How well do first-principles methods describe NpRu2Si2 (I4/mmm)?

### Volume
| source | value | notes |
|---|---|---|
| MACE-MPA-0 (machine-learned potential) | 16.81 Å³/atom | calculated |
| DFT (PBE) | 16.7 Å³/atom | calculated |
| hybrid DFT (HSE06) | 16.7 Å³/atom | calculated |
| SevenNet-0 (machine-learned potential) | 16.7 Å³/atom | calculated |
| DFT (PBEsol) | 16.09 Å³/atom | calculated |
| PET-OMat-S (machine-learned potential) | 16.69 Å³/atom | calculated |
| DFT-LDA | 15.75 Å³/atom | calculated |
| rMS-RPBEl | 16.26 Å³/atom | calculated |
| DFT (r2SCAN) | 16.77 Å³/atom | calculated |
| expt. | 16.33 Å³/atom | diffraction |

### Lattice constant c
| source | value | notes |
|---|---|---|
| DFT (PBEsol) | 9.536 Å | calculated |
| expt. | 9.545 Å | diffraction |

### Lattice constant a
| source | value | notes |
|---|---|---|
| DFT (PBEsol) | 4.108 Å | calculated |
| expt. | 4.136 Å | diffraction |